{"formula": "ordered Mg0.2Cd0.8S", "sg": "I-4", "case": "Ce_Cd, at the allowed chemical potentials that minimize its formation energy", "xc": "r²SCAN+rVV10 with HSE06 band edges", "remark": "further charges may be stable", "formation energy with the Fermi level at midgap [eV]": 0.81}
{"formula": "MgHfRhIn", "sg": "P4mm", "case": "(100) surface, ending in MgHf over RhIn and, on the other side, ending in RhIn over MgHf", "xc": "r²SCAN", "surface energy γ̄ (mean of top and bottom surfaces) [J/m²]": 1.70, "average isotropic surface stress (positive = tensile) [N/m]": 0.6}
{"formula": "AgInSe2 (silver indium selenide)", "sg": "P3m1", "case": "(11-20) face, AgInSe2-terminated, with AgInSe2 beneath", "xc": "r²SCAN+rVV10", "mean in-plane tensile surface stress [N/m]": 1.0}
{"formula": "ZnMgLa2Te5", "sg": "Cmc21", "case": "Mg_Zn, at the allowed chemical potentials that minimize its formation energy", "xc": "r²SCAN+rVV10 with HSE06 band edges", "formation energy with the Fermi level at midgap [eV]": 0.21}
{"formula": "NaH3Se2O6", "sg": "P21/c", "case": "(10-1) surface, ending in H (out of HO) over O, O (out of HO), O, NaHSe2, O and HO, from the bulk band edges", "xc": "r²SCAN", "ionisation energy [eV]": 7.35}
{"formula": "stannite-type InZn2CuSe4", "case": "Pm_In, at the allowed chemical potentials that minimize its formation energy", "xc": "r²SCAN with HSE06 band edges", "formation energy with the Fermi level at midgap [eV]": 1.25}
{"formula": "SnIn3", "sg": "P4/mmm", "case": "(001) face, InSn-terminated, with 2 In beneath and, on the other side, terminated by 2 In, with InSn beneath", "xc": "r²SCAN", "surface energy γ̄ (mean of top and bottom surfaces) [J/m²]": 0.40, "average isotropic surface stress (positive = tensile) [N/m]": 1.4}
{"formula": "AlZn2AgTe4", "sg": "I-42m", "case": "V_Te", "xc": "r²SCAN+rVV10 with HSE06 band edges", "(0/2+) level relative to the valence band maximum [eV]": 0.41, "(0/2+) level's depth below the conduction band minimum [eV]": 1.67, "(-/0) level relative to the valence band maximum [eV]": 1.46, "(-/0) level's depth below the conduction band minimum [eV]": 0.62, "(2-/-) level relative to the valence band maximum [eV]": 1.59, "(2-/-) level's depth below the conduction band minimum [eV]": 0.49}
{"formula": "ordered BaZr0.75Ti0.25O3", "sg": "P4/mmm", "case": "(101) face, terminated by O (out of ZrO2), with Ba (out of BaO), O (out of TiO2), Ba (out of BaO) and ZrO2 beneath, from the bulk band edges", "xc": "r²SCAN", "E_vac − E_CBM [eV]": 2.22}
{"formula": "Pt3Y5", "sg": "P63/mcm", "case": "(0001) face, terminated by half a plane of Y, with Y3Pt3 beneath", "xc": "r²SCAN", "work function [eV]": 2.89}
{"formula": "rutile iridium oxide", "case": "single tellurium impurity atom", "xc": "r²SCAN", "remark": "it replaces Ir", "solution enthalpy at the solid solubility limit [eV]": 1.32, "misfit volume ΔV [Å³ per solute atom]": 4.6}
{"formula": "Si (silicon)", "case": "Li_i-Pt_Si pair", "xc": "r²SCAN", "pair binding energy (Pt_Si^0 + Li_i^+ -> (Pt_Si-Li_i)^+, positive = bound) [eV]": 0.39, "pair binding energy (Pt_Si^- + Li_i^+ -> (Pt_Si-Li_i)^0, positive = bound) [eV]": 0.70}
{"formula": "BeCdS2", "sg": "Pmc21", "case": "(100) face, BeS-terminated, with CdS beneath, from the bulk band edges", "xc": "HSE06", "ionisation energy [eV]": 6.77}
{"formula": "monoclinic zirconium dioxide", "sg": "P21/c", "case": "Ti_Zr-Sr_Zr pair", "xc": "r²SCAN", "metastable (2-/-) level relative to the valence band maximum [eV]": 0.61}
{"formula": "Al2IrRhFe2Ti2", "sg": "P-4m2", "case": "(100) face, TiFeIrAl-terminated, with TiFeRhAl beneath and, on the other side, TiFeRhAl-terminated, with TiFeIrAl beneath", "xc": "r²SCAN", "surface energy γ̄ (mean of top and bottom surfaces) [J/m²]": 2.83, "average isotropic surface stress (positive = tensile) [N/m]": 2.8}
{"formula": "CdNi4Pr", "sg": "F-43m", "case": "(100) face, terminated by half a plane of Cd, with 2 Ni beneath", "xc": "r²SCAN", "surface relaxation Δz of the outer Cd atoms (relative to the slab center, outward positive) [Å]": -0.12}
{"formula": "WTa10", "sg": "C2/m", "case": "(40-3) face, WTa10-terminated, with WTa10 beneath", "xc": "r²SCAN", "surface energy [J/m²]": 2.65}
{"formula": "GaNbO4 (gallium niobate)", "sg": "C2/m", "xc": "r²SCAN", "volume [A^3/atom]": 12.4, "measured": "GaNbO4 (C2): volume 12.59 Å³/atom (diffraction)"}
{"formula": "MgZn7O8", "sg": "P3m1", "case": "neutral Zn vacancy, site 1b at 1/3 2/3 0.5, Zn-rich", "xc": "r²SCAN", "energy of formation [eV]": 6.22}
{"formula": "SiSeS", "sg": "P21/c", "xc": "r²SCAN+rVV10", "minimum Si–S interatomic distance [Å]": 2.14, "minimum Si–Se interatomic distance [Å]": 2.27}
{"formula": "LiGdCl4", "sg": "I41/a", "case": "(112) surface, ending in Cl over 2 Cl, from the bulk band edges", "xc": "r²SCAN", "ionisation energy [eV]": 8.09}
{"formula": "ordered Hf0.5Zr0.5O2", "sg": "Pc", "case": "La_Zr-Al_Hf pair, ordered alloy structure", "xc": "r²SCAN", "remark": "the host may rearrange around Al_Hf–La_Zr(+1); a lower state of Al_Hf–La_Zr(+1) may be missing; Al_Hf–La_Zr can rearrange into a lower defect; the host may rearrange around La_Zr(+1)", "pair binding energy (Al_Hf^0 + La_Zr^+ -> (Al_Hf-La_Zr)^+, positive = bound) [eV]": 1.38}
{"formula": "RbSbBrF3", "sg": "P-1", "case": "V_F, 2i site at (0.22, 0.26, 0.7)", "xc": "HSE06", "(0/+) level relative to the valence band maximum [eV]": 2.68, "(0/+) level's depth below the conduction band minimum [eV]": 2.10, "(-/0) level relative to the valence band maximum [eV]": 3.01, "(-/0) level's depth below the conduction band minimum [eV]": 1.76}
{"formula": "sapphire (aluminum oxide)", "case": "Zn_Al", "xc": "HSE06", "remark": "shallow levels aren't counted", "max. stable charge state [e]": 1, "most negative stable charge state [e]": -1}
{"formula": "Cr2Lu2C3", "sg": "C2/m", "case": "(001) face, Lu-terminated, with C beneath", "xc": "r²SCAN", "mean in-plane tensile surface stress [N/m]": 2.2}
{"formula": "InCdSbTe", "sg": "R3m", "case": "Te_Sb", "xc": "r²SCAN+rVV10 with HSE06 band edges", "(0/+) level relative to the valence band maximum [eV]": 0.81, "(0/+) level's depth below the conduction band minimum [eV]": 0.00}
{"formula": "Zr4CN", "sg": "Imma", "case": "(101) face, terminated by 4 Zr, with CN2 beneath and, on the other side, C-terminated, with 4 Zr beneath", "xc": "r²SCAN", "surface energy γ̄ (mean of top and bottom surfaces) [J/m²]": 2.19, "average isotropic surface stress (positive = tensile) [N/m]": 0.4}
{"formula": "Be2LiNa2F7", "sg": "P-421m", "case": "(101) face, terminated by F (out of 3 F), with Na, 2 F (out of 3 F) and Be beneath", "xc": "r²SCAN", "surface relaxation Δz of the outer F atoms (relative to the slab center, outward positive) [Å]": 0.06}
{"formula": "Ge (germanium)", "case": "migration of the boron interstitial, +1 charge state", "xc": "CCSD(T) embedded in RPA+", "remark": "The program warned of gap_may_close", "three-dimensional diffusion barrier [eV]": 0.45}
{"formula": "wolframite-type ScNbO4", "sg": "P2/c", "case": "interstitial O", "xc": "HSE06", "ZPL position for electron capture by a center of charge +1 [eV]": 3.95, "lattice relaxation energy for electron capture by the +1 charge state [eV]": 1.73, "peak photon energy emitted if electron capture by the +1 charge state is radiative [eV]": 2.22, "emission linewidth at room temperature for electron capture by the +1 charge state [eV]": 0.89}
{"formula": "hexagonal lanthana", "sg": "P-3m1", "case": "Zr_La-Si_La pair", "xc": "r²SCAN", "remark": "the host may rearrange around Si_La–Zr_La(+3)", "(2+/3+) level relative to the valence band maximum [eV]": -0.19}
{"formula": "Nb4Sr5O15", "sg": "P-3c1", "case": "(0001) face, Sr-terminated, with 3 O beneath", "xc": "r²SCAN", "surface energy [J/m²]": 0.78}